As measured, Ba4Sb2O (I4/mmm) has a volume of 33.55 Å³/atom (diffraction). MACE-MPA-0 (machine-learned potential) predicts that anti-Ruddlesden-Popper Ba4Sb2O has a volume per atom of 37.2 Å3/atom.
SevenNet-l3i5 (machine-learned potential) gives NbMoCo6 (P-6m2) an elastic constant C44 of 53.35 GPa, a Poisson's ratio ν_H in the Hill approximation of 0.394, an aggregate compressional wave velocity V_P of 5.784 km s⁻¹, a transverse sound velocity v_t of the polycrystalline aggregate of 2.422 km s⁻¹ and a Debye temperature from elastic constants of 357.8 K.
In the lab, unstrained Pt2Si (I4/mmm) shows a volume of 15.49 Å³/atom (diffraction). PBEsol predicts that Pt2Si (P-62m, no. 189) (+3% uniaxial strain along [1-100]) has a volume per atom of 14.4 Å3/atom.
SevenNet-0+D3(BJ) (machine-learned potential) gives corundum-type Ga2O3 a total energy with respect to the C2/m structure of 17.16 meV per atom.
PBE+D3(BJ) predicts that Sn2TiS6 (P-3m1, no. 164) (+1.2% biaxial strain in the (0001) plane) has a calculated E_gap of 0.38 eV.
PBE+D3(BJ) predicts that Pb2KPCl2 (P-6m2, no. 187) (at 6 GPa) (remark: without LO-TO splitting) has a highest phonon wavenumber at q = 0 (without LO–TO splitting) of 278 cm⁻¹.
r²SCAN gives GaInS3 (C2/m, no. 12) a volume per atom of 21.5 Å3/atom.
PBEsol predicts that NiPtFeMn (Pmmm, no. 47) (+6.75% shear strain between [100] and [010]) has an average DOS within approximately ±0.4 eV of the Fermi level of 0.922 states/eV per atom, a largest single-site spin moment (m_max) of 3.001 μB, a strain energy per atom of 27.64 meV per atom and a shear component of the stress tensor of 10.64 GPa.
PBE predicts that HfPbLa2O6 (R-3, no. 148) has a m_e* of 2.13 m_e.
MACE-MPA-0 (machine-learned potential) gives SnSiO4 (Fmmm) (remark: without LO-TO splitting) a highest phonon wavenumber at q = 0 (without LO–TO splitting) of 1069 cm⁻¹.
rev-vdW-DF2 gives TaAsF (P3m1, no. 156) (on the lattice of TaPF) an average DOS within approximately ±0.2 eV of the Fermi level of 0.731 states/eV per atom and an average Fermi velocity of 3.357 10⁵ m/s.
PET-OMAD-S (machine-learned potential) predicts that Nb3TaN4 (P-6m2, no. 187) (-0.75% biaxial strain in the (0001) plane) has a strain energy per atom of 2.388 meV per atom and a mean in-plane stress σ_∥ (positive = tensile) of -4.872 GPa.
r²SCAN predicts that TiSnPb2O6 (Pmm2, no. 25) has an enthalpy of formation of -2.05 eV per atom.
PBE predicts that Sr2ZrHfO6 (Pmm2) has a m_e* of 0.61 m_e.
r²SCAN predicts that GaLa6Mg (P4/mmm, no. 123) has a volume per atom of 31.9 Å3/atom.
Experiment gives ScHO2 (orthorhombic) a formation enthalpy of -1093.3 kJ/mol, or -2.8328 eV/atom (298 K). LDA predicts that diaspore-type ScHO2 (remark: doubtful: it includes the strain energy of another functional's geometry) has an enthalpy of formation of -2.96 eV per atom.
Measurements on SiC (4H, P63mc) find a band gap of 3.23 eV (300 K). LDA predicts that SiC (R-3m, no. 166) has a calculated E_gap of 0.31 eV.
PET-MAD-S 1.6 (machine-learned potential) gives HgCd2S2Se (P3m1, no. 156) a Hill shear modulus of 14.81 GPa, a Young's modulus E in the Hill approximation of 40.72 GPa, an elastic constant C11 of 76.33 GPa, an elastic constant C12 of 46.62 GPa, an elastic constant C13 of 39.29 GPa and an elastic constant C33 of 83.79 GPa.
In the lab, Pd3Lu (Pm-3m) shows a volume of 16.43 Å³/atom (diffraction). r²SCAN gives Pd3Lu (Pm-3m, no. 221) a volume per atom of 16.7 Å3/atom.
PBE predicts that wurtzite AlSb (P63mc) has a lowest ω_opt(Γ) (< 0 if imaginary) of 47.44 cm⁻¹.
MACE-MPA-0+D3(BJ) (machine-learned potential) gives TiZrSn2O6 (Pmm2, no. 25) a volume per atom of 14.2 Å3/atom.
Experiment gives Fe3Si (Fm-3m) at ambient pressure a volume of 11.24 Å³/atom (diffraction). r²SCAN predicts that D03 Fe3Si (at 10 GPa) (remark: doubtful) has a volume per atom of 10.7 Å3/atom.
HSE06 predicts that GaScCu2O4 (P-3m1, no. 164) has a calculated smallest direct gap of 3.684 eV.
PBE+D3(BJ) predicts that AgLuPF (R3m, no. 160) (at 8 GPa) has an a of 4.032 Å, a lattice parameter c of 12.98 Å, a mass per unit volume of 9.073 g/cm^3, a mean distance to the closest neighbouring atom of 2.400 Å, a distance from fluorine to the closest atom in its first coordination shell of 2.380 Å and a first-shell F bond distance (max.) of 2.380 Å.
PBEsol gives Fe4Zr3Sb2 (P-62m, no. 189) (+4.5% uniaxial strain along [11-20]) (remark: doubtful: the average over energy may be far from the value at the Fermi level itself, and can even change the other way) an average DOS within approximately ±0.2 eV of the Fermi level of 0.814 states/eV per atom.
LDA gives ZnCd3S3Se (Pm, no. 6) an enthalpy of formation of -0.72 eV per atom.
LAK gives GeSiO4 (P-6m2, no. 187) (at 8 GPa) a m_e* of 0.56 m_e.
HSE06 gives a 2D form of FeMnP2O6 a net spin moment of 0.90 μB/atom.
PBE gives Mg6ZnS7 (R-3m) (-1.5% biaxial strain in the (0001) plane) a strain energy per atom of 4.261 meV per atom and a mean in-plane stress σ_∥ (positive = tensile) of -2.630 GPa.
HSE03 predicts that PbTi2SnO6 (P4/mmm) has a calculated smallest direct gap of 2.082 eV.
PBE gives ZnCaAsI (Pmm2, no. 25) a calculated E_gap of 1.14 eV.
AM05 predicts that Ag2PdGeO4 (I-4m2) has a calculated E_gap of 0.00 eV.